Computed values

| formula | symmetry | case | functional | remark | calculated band gap [eV] | experiment |
|---|---|---|---|---|---|---|
| Ca2VAsO7 | Cm | +1% uniaxial deformation along [100], cell otherwise fixed | DD-r2SCANH | - | 6.98 | - |
| BeNbOsGa | F-43m | - | WC | - | 0.20 | - |
| ordered NaSbS0.5TeSe0.5 | P1 | - | PBEsol | - | 0.28 | - |
| Cr2Ge2STe3 | R3m | - | HSE06 | - | 0.00 | - |
| CaZn2Si2 | I4/mmm | - | r2SCAN | - | 0.00 | - |
| Zn3PtGa4 | P4/mmm | - | HISS+SOC | - | 0.00 | - |
| Cs2Ga2As2O | C2/m | [100]–[010] shear strain: +4.5% | mTASK | - | 1.82 | - |
| ordered TlI0.75Cl0.25 | Cm | - | DD-RSH-CAM | - | 2.80 | - |
| Fe2Co | Fd-3m | - | optB86b-vdW | - | 0.00 | - |
| YNi2Ga4 | I4/mmm | - | HISS | - | 0.00 | - |
| InGeTe3 | R-3 | - | DD-r2SCANH | - | 1.26 | - |
| BeZn5Te6 | P3m1 | - | DD-RSH-CAM | - | 2.77 | - |
| trigonal Se | - | - | HSE06+D3 | - | 2.10 | band gap = 1.8 eV (hexagonal selenium, quoted experimental value) |
| MnPt8 | I4/mmm | [100]–[001] shear strain: +4.5% | r2SCAN | - | 0.00 | - |
| ordered CdGeP1.5Sb0.5 | C2 | - | r2SCAN0 | - | 1.83 | - |
| PtSnSeS2 | C2/m | - | HSE06 | - | 1.96 | - |
| ZrSiC2 | P3m1 | external pressure of 5 GPa | HSE06 | - | 1.40 | - |
| MgAl2Se4 | I-4 | - | HSE06 | - | 3.71 | - |
| ordered Sc0.25Ga0.25Al0.5N | P-42m | +1.5% equibiaxial strain in (001) | r2SCAN | - | 3.42 | - |
| Mg4RhAg | P4/mmm | external pressure of 4.5 GPa | HISS+SOC | - | 0.00 | - |
| KBiSTe | R3m | - | vdW-DF3-opt2 | - | 1.39 | - |
| Fe4CoNiB4 | C2/m | - | HSE06 | - | 0.00 | - |
| SrPbS2 | P4/mmm | - | HSE06 | - | 1.26 | - |
| La2Cr2O3Se2 | I4/mmm | - | HSE06 | not the ground state; doubtful | 1.09 | - |